Calculated properties

Crystal; Space group; Case; Method; Remark; Result; experimental value
willemite-II Si3N4; -; -; PET-OMat-S (machine-learned potential); -; energy relative to the P63/m structure 95.31 meV/atom; -
LaAu; #63; under biaxial strain of +0.5% in the (001) plane; PET-OMat-S (machine-learned potential); -; "energy relative to the unstrained cell 0.358 meV/atom; mean in-plane stress, positive in tension 0.401 GPa"; -
Al3PAs2; #156; -; PBEsol; -; bulk modulus 77 GPa; -
TiSiC2; R3m; -; PBE; -; "lattice constant a 3.192 Å; lattice constant c 16.11 Å; density 3.506 g/cm³; mean distance to the nearest neighbour 1.939 Å"; -
KNaGeF6; #216; under biaxial strain of -1% in the (001) plane; GW (G0W0 from PBE); -; computed smallest direct gap 10.41 eV; -
ordered Ge0.25Si0.75O2; #12; under biaxial strain of -0.5% in the (100) plane; PBE; -; "lattice constant a 8.616 Å; lattice constant b 5.472 Å; lattice constant c 4.278 Å; density 4.691 g/cm³; mean distance to the nearest neighbour 1.783 Å; shortest distance from O to its first shell of neighbours 1.767 Å"; -
ordered Ta5Ge1.5Si1.5; #42; [001] axis strained uniaxially by +1%; PET-OMat-S (machine-learned potential); -; "energy relative to the unstrained cell 1.548 meV/atom; uniaxial stress, positive in tension 3.056 GPa"; -
ordered In0.125Ga0.5Al0.375Sb; #160; under biaxial strain of +1.2% in the (10-10) plane; PBEsol; -; "lattice constant c 86.67 Å; density 5.001 g/cm³; mean distance to the nearest neighbour 2.678 Å; shortest distance from Sb to its first shell of neighbours 2.663 Å; longest distance from Sb to its first shell of neighbours 2.835 Å; strain normal to the (10-10) plane -0.801 %"; -
AlB5N6; #38; -; HSE06; -; computed band gap 3.8 eV; -
AuFe; #166; constrained to the NiFe lattice; PBE; -; net magnetic moment 1.2 μB/atom; -
CaSO4; #216; uniaxially strained by +2% along [111], zero transverse strain; RPBE; without LO-TO splitting; highest zone-center phonon frequency 1044 cm-1; unstrained CaSO4 (Cmcm): highest zone-centre phonon 1160 cm⁻¹ (Raman)
WPt3Te8; #44; -; r2SCAN+rVV10; doubtful: it includes the strain energy of another functional's geometry; formation energy -0.1 eV/atom; -
CuAlSb2P2; #5; -; MACE-MPA-0 (machine-learned potential); -; lowest optical phonon at the zone centre (negative if imaginary) 36.34 cm⁻¹; -
Na5Sb5P6H2; #8; +1.5% shear, axes [100] and [010]; HSE06@PBE; -; computed smallest direct gap 1.209 eV; -
InAlSb2; P3m1; -; PBEsol; -; volume 32 Å³/atom; -
AlB2-type ScB2; #191; -; r2SCAN; -; "density of states within about 0.2 eV of the Fermi level 0.281 states/eV per atom; mean Fermi velocity 6.316 10⁵ m/s"; -
Mg2Pt2TlHgSi2; P3m1; +1.6% biaxial strain in the (0001) plane; PBE; -; "lattice constant a 4.273 Å; lattice constant c 21.45 Å; density 8.814 g/cm³; mean distance to the nearest neighbour 2.696 Å; shortest distance from Tl to its first shell of neighbours 3.190 Å; longest distance from Tl to its first shell of neighbours 3.811 Å"; -
In; Im-3m; -; PBE+D3; -; "density of states within about 0.2 eV of the Fermi level 0.498 states/eV per atom; mean Fermi velocity 14.01 10⁵ m/s"; -
ordered Ga0.5In0.5N; #115; -; PBE; -; volume 14 Å³/atom; -
PbTiO3; #160; -; PBE; -; volume 13 Å³/atom; PbTiO3 (P4mm): volume 12.62 Å³/atom (298 K, diffraction)
Be3ZnO4; #6; -; PBEsol; -; static dielectric constant 8; -
MgSnZn2O4; #156; -; SevenNet-l3i5 (machine-learned potential); -; "elastic constant C11 134.2 GPa; elastic constant C12 64.28 GPa; elastic constant C13 44.49 GPa; elastic constant C33 144.3 GPa; elastic constant C44 -2.56 GPa"; -
In3Ga2AlAs6; #156; -; PBEsol; -; formation energy -0.2 eV/atom; -
NaBi2; #227; -; PET-OMAD-S (machine-learned potential); -; volume 33 Å³/atom; -
Ce3ZrO8; #12; -; SevenNet-l3i5 (machine-learned potential); -; volume 13 Å³/atom; -
Si7C; #215; +1.6% biaxial strain parallel to (111), zero out-of-plane strain; Tersoff (force field); -; "energy relative to the unstrained cell 7.582 meV/atom; mean in-plane stress, positive in tension 4.332 GPa"; -
Mg6SnO7; #166; -; WC; -; hole mass (harmonic mean over directions) 1.448 m_e; -
anatase-type SnO2; #141; -; PBEsol; without LO-TO splitting; highest zone-center phonon frequency 724 cm-1; SnO2 (rutile, P42/mnm): highest zone-centre phonon 782 cm⁻¹ (single crystal, B2g, Raman active)
Mn2AgAl; P4/mmm; spins alternating (100) planes; LDA; -; "density 7.694 g/cm³; mean distance to the nearest neighbour 2.586 Å"; -
ordered Hf0.25Zr0.75Se2; #1; -; HSE06@PBE; -; computed band gap 1.3 eV; -
NbWS2Se2; -; freestanding sheet, uniaxially strained by +0.5% along a shortest lattice vector; GFN1-xTB (tight binding); -; "density of states within about 0.2 eV of the Fermi level 0.753 states/eV per atom; energy relative to the unstrained cell 0.219 meV/atom; uniaxial stress, positive in tension 0.351 N/m"; -
Tl2O; -; freestanding sheet, +1.5% in-plane biaxial strain; r2SCAN; -; "mean distance to the nearest neighbour 2.553 Å; height between the outermost atoms 3.004 Å; shortest distance from Tl to its first shell of neighbours 2.553 Å; longest distance from Tl to its first shell of neighbours 2.553 Å"; -